First-principles data

With PBE0@PBE, we obtain for AlBNP (R3m) (+3% shear strain between [1-100] and [0001]) a calculated band gap of 1.98 eV. Measurements on AuCsI3 (I4/mmm) find a = 8.284, c = 12.092 Å (tetragonal distorted perovskite, powder X-ray diffraction). Calculations on tetragonal AuCsI3 perovskite with PBEsol yield a lattice constant a of 8.146 Å, a lattice constant c of 11.92 Å, a density of 5.966 g/cm³ and a mean distance to the nearest neighbour of 2.941 Å. Experiment gives Ba (Im-3m) a volume of 62.50 Å³/atom (5 K, diffraction). With MS2, we obtain for fcc elemental barium a volume of 65.4 Å³ per atom. Calculations on ZnNaAs (F-43m, #216) with AM05 yield a volume of 20.3 Å³ per atom. Calculations on AlGa2P2Sb (I-4m2, #119) with PBEsol yield an energy of formation of -0.31 eV per atom. With PBE+D3(BJ), we obtain for SnGaSrH (P3m1, #156) ((0001) biaxial strain, ε = +1.6%) an energy relative to the unstrained cell of 4.157 meV/atom and a mean in-plane stress, positive in tension of 1.837 GPa. With LDA (VWN), we obtain for half-Heusler SnCoTa a calculated smallest direct gap of 1.470 eV. Calculations on CSi7 (I-42m) with PBE0@PBE yield a calculated band gap of 1.57 eV.